Calculated properties

MnTi₂B₆ (No. 166)
functional: HSEsol
magnetization M: 0.37 μB/atom

CoFeB₂ (No. 26), (010) facet, 3.9 Å film
functional: DFT-PBEsol
magnetization M: 0.79 μB/atom

CoRh (No. 166), (112̄0) facet, 6.5 Å film
functional: DFT-r2SCAN
magnetization M: 1.45 μB/atom

L11 CuNi (No. 166)
functional: WC
magnetization M: 0.05 μB/atom

CrTiSe₂ (No. 164), (101̄0) facet, 9.5 Å film
functional: DFT-PBE
magnetization M: 1.03 μB/atom

SrRuO3 (I4/mcm)
functional: DFT-PBE
magnetization M: 0.35 μB/atom
experiment: SrRuO3 (orthorhombic distorted perovskite (GdFeO3 type), Pnma): saturation moment per atom 0.28 μB (high-field magnetization)

ZnNi₂Fe (No. 47)
functional: DFT-PBE
magnetization M: 0.89 μB/atom

RuMo (No. 221)
functional: r2SCAN+D3(BJ)-ATM
magnetization M: 0.68 μB/atom

Mn₂CsP₂ (No. 139), (101) facet, 11.1 Å film
functional: DFT (LDA)
magnetization M: 0.85 μB/atom

Ni₂CoFe (No. 99), (110) facet, 5.2 Å film
functional: DFT-PBEsol
magnetization M: 1.46 μB/atom

L12-ordered PtFe₃, (111) facet, 8.5 Å film
functional: DFT (LDA)
remark: doubtful
magnetization M: 2.05 μB/atom

Ni₆Co (No. 12), (100) facet, 5.0 Å film
functional: vdW-DF
magnetization M: 0.82 μB/atom

B2 HfCo (Pm-3m), (110) surface, 8.9 Å film
functional: DFT-PBE
remark: doubtful
magnetization M: 0.11 μB/atom

MnP (Pnma)
functional: DFT-PBEsol
magnetization M: 0.62 μB/atom
experiment: saturation moment per atom 0.65 μB (single crystal, 0 K)

PdPtCo₂ (No. 47)
functional: DFT-PBE
magnetization M: 1.13 μB/atom

VMnO₃ (No. 161)
functional: DFT (LDA)
magnetization M: 1.20 μB/atom